- V2ErNa3O8 (space group P21/c): hybrid DFT (HSE06) (remark: 4f levels left out) calculated band gap 5.26 eV
- Al2Co21B6 (space group Fm-3m), element: B, temperature: 1200, vacancies: 2: PET-OMat, by classical dynamics (remark: an upper limit) log10 of B's tracer diffusion coefficient (or its upper limit) at 1200 K with 2% of its sites empty, in dynamics under a universal potential -7.86 cm²/s
- YAl (space group Cmcm): r2SCAN+rVV10 (remark: the magnetic order is undecided) net magnetic moment 0.20 μB/atom
- CuAsSe (space group Pnma): r2SCAN+rVV10 elongation of the equilibrium shape 1.01, flatness of the equilibrium shape 1.06, share of the equilibrium shape on its main form of face 17 %, mean surface energy of the equilibrium shape 0.57 J/m², formation energy of a 5 nm particle -0.065 eV per atom, sphericity of the equilibrium shape 0.96
- barium fluosilicate (space group F-43m): hybrid DFT (HSE06) calculated band gap 10.10 eV
- titanium orthosilicate (space group F-43m): derived from HSE06, and from the study of self-trapping (r2SCAN, with the carrier's self-interaction removed), with any spin-orbit correction calculated band gap, with any spin-orbit shift, less the depth of the self-trapped electron's level 4.11 eV
- Ga2CuAsTe2 (space group I-4m2): HSE06 with spin-orbit coupling where it matters, at 300 K density-of-states mass of the holes in HSE06 0.28 mₑ
- Pd3Te8 (space group R-3), (0001) facet: r2SCAN+rVV10 work function 4.79 eV
- Wadsley–Roth VNb9O25, (121) facet: DFT (r2SCAN) surface energy 1.02 J/m2
- cubic Mn7NaO12: DFT (r2SCAN) density 5.13 g/cm³, energy above competing phases 8 meV/atom, cohesive energy 4.96 eV/atom, states at Fermi level 0.20 per eV per atom
- Rh5GeSi2 (space group Pbam): DFT (r2SCAN) bulk modulus 198 GPa
- AlInP2 (space group P-4m2), Ni-on-Al substitution: the study of a defect (r2SCAN, against HSE06's band edges) defect's formation energy in mid-gap, under the growth that favours it 1.53 eV
- CaIn2S4 (space group Imma): DFT (r2SCAN) electronic permittivity by r2SCAN 6.24
- tetrataenite (NiFe): DFT (r2SCAN) density 8.55 g/cm³, energy above competing phases -7 meV/atom, cohesive energy 4.75 eV/atom, states at Fermi level 0.61 per eV per atom; vs lab value: NiFe (tetrataenite, P4/mmm): density 8.28 g/cm³
- Ag3La12KGe4S28 (space group P3), (01-11) facet: DFT (r2SCAN) (remark: may be polar) surface energy 0.73 J/m2
- tetragonal trirutile Ta2CrO6: DFT (r2SCAN) volume 11.2 Å³/atom; vs lab value: volume 11.64 Å³/atom (diffraction)
- ZnMgO2 (space group Pna21): hybrid DFT (HSE06) formation energy -2.13 eV/atom
- CoTc3 (space group P63/mmc): DFT (r2SCAN) formation energy 0.00 eV/atom
- TaHf2C3 (space group C2/m): DFT (r2SCAN) shear modulus 217 GPa, Young's modulus 517 GPa
- C15 Ni2Hf (space group Fd-3m): DFT-PBEsol net magnetic moment 0.00 μB/atom
- orthorhombic perovskite neodymium indium oxide, (121) facet: DFT (r2SCAN) surface energy 1.25 J/m2
- Zr2UN3 (space group P-3m1): DFT (r2SCAN) density 9.93 g/cm³, energy above competing phases -1 meV/atom, cohesive energy 7.04 eV/atom, states at Fermi level 0.45 per eV per atom
- Ge4As2Te7 (space group R-3m): hybrid DFT (HSE06) calculated band gap 0.32 eV
- Ce2CN3Cl (space group Cmmm), (201) facet: RPBE adsorption energy of O by RPBE 0.895 eV